r²SCAN, from the optical spectrum gives Ta2Si2CN4 (space group P-3m1) (wavelength: 633, thickness: 10) an ωp,intra of 4.21 eV. PBEsol, from the optical spectrum gives NbMo2Al (space group P4_2/mmc) (wavelength: 633, thickness: 10) an ωp,intra of 3.18 eV. r²SCAN+rVV10, from the optical spectrum gives TiBF (space group P-3m1) an ωp,intra of 3.41 eV. r²SCAN+rVV10, from the optical spectrum predicts that LiBaBiTe (space group I4/mmm) has an ωp,intra of 3.46 eV. r²SCAN+rVV10, from the optical spectrum predicts that Ca2HgN (space group P-3m1) has an ωp,intra of 4.56 eV. PBE, from the optical spectrum gives Lu2BC2 (space group I4/mmm) (wavelength: 633, thickness: 10) an ωp,intra of 4.06 eV. r²SCAN, from the optical spectrum predicts that SrCuGa (space group P6_3/mmc) has an ωp,intra of 5.62 eV. r²SCAN+rVV10, from the optical spectrum predicts that ScCBr (space group C2/m) has an ωp,intra of 3.73 eV. r²SCAN, from the optical spectrum predicts that NbSiTe (space group P4/nmm) has an ωp,intra of 3.54 eV. r²SCAN, from the optical spectrum predicts that Li6NiZn2Si3 (space group Imm2) has an ωp,intra of 4.69 eV. PBEsol, from the optical spectrum predicts that CaGaSn (space group P63/mmc) (wavelength: 300, thickness: 10) has an ωp,intra of 2.01 eV. r²SCAN, from the optical spectrum predicts that LiPt6Sb (space group Fm-3m) has an ωp,intra of 4.45 eV. r²SCAN, from the optical spectrum predicts that TlNi2Se2 (space group I4/mmm) has an ωp,intra of 2.67 eV. Experimentally, it has a plasma energy of 4.51 eV (roughly, in the basal plane, with narrow and broad Drude terms together, at 300 K, by optical reflectance, on a single crystal). r²SCAN, from the optical spectrum gives SrRhGe3 (space group I4mm) an ωp,intra of 4.23 eV. PBE, from the optical spectrum predicts that Sn3Sb2Te3 (space group P4/mmm) (wavelength: 633, thickness: 10) has an ωp,intra of 1.71 eV. r²SCAN+rVV10, from the optical spectrum gives PbZrCl2 (space group P-3m1) an ωp,intra of 3.67 eV. r²SCAN, from the optical spectrum predicts that Ca4MgHg5 (space group P4/mmm) has an ωp,intra of 6.09 eV. r²SCAN, from the optical spectrum predicts that Y4PtTe3 (space group Pm-3m) has an ωp,intra of 3.35 eV. r²SCAN, from the optical spectrum predicts that Na2Pt2B (space group P4/mbm) has an ωp,intra of 4.02 eV. r²SCAN, from the optical spectrum gives Mg3PdAl5 (space group P-62m) an ωp,intra of 5.47 eV. r²SCAN+rVV10, from the optical spectrum gives ArHfCl3 (space group P6_3/mmc) an ωp,intra of 2.54 eV. r²SCAN+rVV10, from the optical spectrum predicts that Li5Pt4Bi4 (space group P-43m) has an ωp,intra of 6.04 eV. r²SCAN+rVV10, from the optical spectrum gives Rb2TlPo6 (space group Immm) an ωp,intra of 5.95 eV. r²SCAN, from the optical spectrum gives TaW2Te6 (space group Cm) (wavelength: 633, thickness: 10) an ωp,intra of 2.11 eV.